First-principles data

r2SCAN predicts that rock salt silicon carbide (Fm-3m) (wavelength: 633, thickness: 10) has a minimum plasma energy over polarizations of 2.77 eV, a ratio of the two largest principal plasma energies (smaller/larger) of 1, a photon-energy span of the optically clear window above the lowest-lying plasmon mode of 2.56 eV, a reflectance (633 nm) of 24 %, a −ε1/ε2 at 633 nm of 0.00 and a CIE L* of 58.
PBEsol gives Ti6CoBi2 (P-62m) a ΔHf of -0.26 eV/atom.
phonons at Γ and the response to a field (r2SCAN) predicts that LiHfPdIn (F-43m) (temperature: 600, bands: hse06, carriers: holes, doping: 19) has a static dielectric constant εs (AMSET input) of 26.4 and an effective polar phonon energy of 24 meV.
r2SCAN+rVV10 predicts that GaSO3Cl2F (Cm) has a ΔHf of -1.52 eV/atom.
r2SCAN+rVV10 predicts that Hg2ZnAu2Te4 (I-42m) has a ΔHf of -0.10 eV/atom.
r2SCAN+rVV10 gives CdBi4 (P21/c) a cell volume per atom of 35.3 Å3/atom.
DD-r2SCANH predicts that Be4Al3Si5C7N3 (R3m) has a bandgap difference (lowest direct − fundamental, DD-r2SCANH) of 1.59 eV.
DD-RSH-CAM with spin-orbit coupling gives CsSrH3 (Pm-3m) a calculated difference between the lowest direct and fundamental band gaps (E_dir − Eg) in DD-RSH-CAM of 0.00 eV.
LDA gives BaPdCu(10-11) surface (P-6m2) a surface energy γ of 0.76 J/m².
HSE06 with independent particles, at long wavelengths gives Ba2AgF8 (Immm) a static-limit birefringence Δn(0) at the HSE06 independent-particle level of 0.300 and a zero-frequency refractive index n(0) from HSE06 bands in the IPA of 1.72.
r2SCAN+rVV10 predicts that Ti3Ru2OsP3 (Cm) has a ΔHf of -1.06 eV/atom.
r2SCAN+U predicts that beta-lithium metatitanate has a cell volume per atom of 8.8 Å3/atom. Experimentally, it has a volume of 8.86 Å³/atom (diffraction).
strained cells' levels (r2SCAN, without spin-orbit coupling) predicts that KBaBi (Pnma) (temperature: 600, bands: hse06, carriers: electrons, doping: 19) has an electron DP constant of 1.3 eV.
r2SCAN+rVV10 predicts that neodymium nitride(11-20) surface (R3m) has a surface energy γ of 1.52 J/m².
r2SCAN+rVV10 predicts that Y2AsTe (R-3m) has a bulk modulus K of 75 GPa.
r2SCAN+U with the gap of HSE06, with independent particles predicts that FeRh15O24 (Pc) has an imaginary part of the film's refractive index at 365 nm of 1.93 and a film RI at 365 nm of 4.09.
r2SCAN predicts that Pd3PtZn4 (I4/mmm) has a net magnetization of 0.00 μ_B/atom.
Boltzmann equation in r2SCAN predicts that SrLa2Nb2WO12 (I41/a) has a Wigner coherence term as a fraction of the total lattice thermal conductivity at 600 K (r2SCAN, Boltzmann transport) of 44.60 %, a mean relative phonon linewidth at 600 K (BTE, r2SCAN) of 5.36 % and an average κL (r2SCAN, 600 K) of 1.62 W/m-K.
PBEsol gives Lu4As3Se (Cmmm) a bulk modulus K of 88 GPa.
r2SCAN predicts that infinite-layer LaNiO2 has a cell volume per atom of 13.1 Å3/atom.
r2SCAN gives Sc2Mg6N (P-3m1) (spin-orbit: if heavy) a lowest principal value of ρe-ph at 300 K from r2SCAN with any correction for spin-orbit interaction of 9.03 micro-ohm cm, a r2SCAN electrical resistivity anisotropy ratio (max/min, including any SOC correction) of 5.66, a Ziman resistivity ρe-ph at T = 77 K (r²SCAN plus SOC correction, if any) of 1.16 micro-ohm cm, a temperature coefficient of the phonon-limited resistivity at 300 K (r2SCAN, with any spin-orbit correction) of 0.407 % per K, an electron transport relaxation time τtr at 300 K (Drude model, r2SCAN, incl. any SOC correction) of 20.7 fs and a plasma frequency (r2SCAN, with any SOC correction) of 4.36 eV.
G0W0@HSE06 predicts that BaSrHgGe (F-43m) (start: HSE06) has a min. Eg^dir (G0W0, HSE06 start) of 0.69 eV and an Eg^dir − Eg (HSE06+G0W0) of 0.45 eV.
r2SCAN+U predicts that cobalt rhodite (Fd-3m) has a net magnetization of 0.00 μ_B/atom.
HSE06 with spin-orbit coupling where it matters, over all directions predicts that NaLiCa4Sb2O2 (Pmm2) has a CBM effective mass of 0.35 m_0.